[HSE06 hybrid DFT] C2H6SeSCl2 in Cm: computed smallest direct gap = 2.96 eV
[r²SCAN+rVV10] Ga2Te5 in I4/m: computed smallest direct gap = 1.21 eV [experiment: Ga2Te5 (I4/m): smallest direct gap = 1.36 eV (film, optical absorption corrected for scattering)]
[HSE06 hybrid DFT] Cd2Nb2O7 in Fd-3m: computed smallest direct gap = 4.01 eV
[HSE06 hybrid DFT] KRuO4 in I41/a: computed smallest direct gap = 1.79 eV, computed band gap with SOC = 1.62 eV, density = 3.20 g/cm3, formation energy with respect to competing phases = 24 meV/atom [experiment: density = 3.32 g/cm³]
[HSE06 hybrid DFT] half-Heusler YPdSb in F-43m: computed smallest direct gap = 1.35 eV
[r²SCAN+U] CdCrO(PO4) in C2/c: computed smallest direct gap = 2.53 eV
[HSE06 hybrid DFT] AgCuS in Cmcm: computed smallest direct gap = 1.11 eV [experiment: AgCuS (room-temperature orthorhombic (beta), Cmc21): band gap = 0.9 eV (optical diffuse reflectance)]
[HSE06 hybrid DFT] perovskite SrBiO3: computed smallest direct gap = 2.26 eV, density = 7.45 g/cm3, formation energy with respect to competing phases = 11 meV/atom
[HSE06 hybrid DFT] Ag3PS4 in Pmn21: computed smallest direct gap = 2.24 eV, computed band gap with SOC = 2.24 eV [experiment: band gap = 2.43 eV (powder, diffuse reflectance)]
[HSE06 hybrid DFT] Ba2SiSe4 in P21/m: computed smallest direct gap = 3.25 eV
[HSE06 hybrid DFT] Ga4TeSe3 in P63mc: computed smallest direct gap = 1.44 eV, computed band gap with SOC = 1.17 eV
[HSE06+D3] zinc blende CdSe in F-43m: computed smallest direct gap = 1.58 eV, computed band gap with SOC = 1.45 eV, density = 5.73 g/cm3, formation energy with respect to competing phases = -348 meV/atom [experiment: band gap = 1.7 eV (zincblende, 300 K), band gap = 1.7 eV (sphalerite, 300 K, direct), density = 5.67 g/cm³ (zincblende)]